Calculated properties

LiSr2TiN3 (space group P4/nmm) was studied in hybrid DFT (HSE06), where its theoretical band-gap energy equals 0.53 eV. Experimentally, Ca3N2 (α, anti-bixbyite, Ia-3) has a band gap of 1.55 eV. Ca3N2 (space group C2/m) was studied in DFT (r2SCAN), where its theoretical band-gap energy equals 0.70 eV. Cs3NaPt2Te6 (space group C2/m) was studied in hybrid DFT (HSE06), where its theoretical band-gap energy equals 0.94 eV. Within HSE06+D3, GaClF2 (space group P-1) is found to have a theoretical band-gap energy of 4.57 eV. Cs2WO(O2)F4 (space group Cc) was studied in hybrid DFT (HSE06), where its theoretical band-gap energy equals 4.94 eV. In the lab, Bi4Ti3O12 (orthorhombic layered perovskite (Aurivillius), Aea2) shows a band gap of 3.33 eV (powder, UV-vis diffuse reflectance spectroscopy). Bi4Ti3O12 (BIT) (space group R-3) was studied in DFT (r2SCAN), where its theoretical band-gap energy equals 2.43 eV. Sr11Ta3O18 (space group C2/c) was studied in r²SCANh, where its theoretical band-gap energy equals 1.25 eV. Ti4Mo2N7 (space group P-3m1) was studied in DFT (r2SCAN), where its theoretical band-gap energy equals 0.00 eV. Within HSEsol, HfGeO4 (hafnium germanate) (space group C2) is found to have a theoretical band-gap energy of 5.04 eV. Within r²SCAN+rVV10, GdAg8Cd2AuGe4Te8Se8 (space group C2) is found to have a theoretical band-gap energy of 0.55 eV. Within hybrid DFT (HSE06), Ag2CdSnSe2S2 (space group Pc) is found to have a theoretical band-gap energy of 1.30 eV. CsLiAl4Sb2Te4 (space group I-4m2) was studied in hybrid DFT (HSE06), where its theoretical band-gap energy equals 1.78 eV. Within DFT (r2SCAN), Mn3Al2Si4 (space group C2) is found to have a theoretical band-gap energy of 0.32 eV. Experimentally, Mg0.25Zn0.75O (alloy, wurtzite, P63mc) has a band gap of 3.8 eV (film, 300 K, optical absorption). ordered Mg0.25Zn0.75O (space group Cm) was studied in DD-RSH-CAM with spin-orbit coupling, where its theoretical band-gap energy equals 4.73 eV. Hg2Nb8N7 (space group P-3m1) was studied in DFT (r2SCAN), where its theoretical band-gap energy equals 0.00 eV. Ba24In15AsP32 (space group P1) was studied in HSEsol, where its theoretical band-gap energy equals 1.45 eV. In the lab, PbO (P4/nmm) shows a band gap of 1.9 eV (tetragonal alpha-PbO, optical measurement). PbO (plumbous oxide) (space group P4/nmm) was studied in DD-r²SCANH with spin-orbit coupling, where its theoretical band-gap energy equals 2.72 eV. When BeTe (F-43m) is measured, the band gap is 2.8 eV. BeTe (beryllium telluride) (space group P4_2/mnm) was studied in hybrid DFT (HSE06), where its theoretical band-gap energy equals 2.63 eV. MgV2Si4O10(OH)F (space group P1) was studied in r²SCAN+U, where its theoretical band-gap energy equals 2.65 eV. ZnH2 (zinc dihydride) (space group I-42d) was studied in GW (G0W0 from r²SCAN), where its theoretical band-gap energy equals 5.56 eV. CsTlMgSnO4 (space group R3) was studied in hybrid DFT (HSE06), where its theoretical band-gap energy equals 4.14 eV. Within hybrid DFT (HSE06), Ga4(P2O7)3 (space group P2_12_12) is found to have a theoretical band-gap energy of 6.46 eV. Within DFT (r2SCAN), Sr4Cu(AsO4)3 (space group I-42d) is found to have a theoretical band-gap energy of 1.77 eV. Within hybrid DFT (HSE06), Li60AuNb11O60 (space group P2/m) is found to have a theoretical band-gap energy of 3.33 eV. Within hybrid DFT (HSE06), Tm4MgC2S2Br2 (space group P-3m1) (remark: 4f levels left out) is found to have a theoretical band-gap energy of 1.36 eV. Al2GeO4F2 (space group P42/mnm) was studied in hybrid DFT (HSE06), where its theoretical band-gap energy equals 6.06 eV. Within hybrid DFT (HSE06), Y7Cu16TiO32 (space group P1) is found to have a theoretical band-gap energy of 1.64 eV. GeSi35C36 (space group P3m1) was studied in DD-r²SCANH with spin-orbit coupling, where its theoretical band-gap energy equals 2.66 eV. Within r²SCAN+rVV10, CaAgSCl (space group Pnma) is found to have a theoretical band-gap energy of 2.18 eV. Within hybrid DFT (HSE06), Sr2MoH6 (space group R-3m) is found to have a theoretical band-gap energy of 1.11 eV. Ca3Cd7(OH)10Cl10 (space group P2_1/m) was studied in HSE06+D3, where its theoretical band-gap energy equals 4.83 eV. Sn3O2I2 (space group Pnma) was studied in hybrid DFT (HSE06), where its theoretical band-gap energy equals 2.01 eV.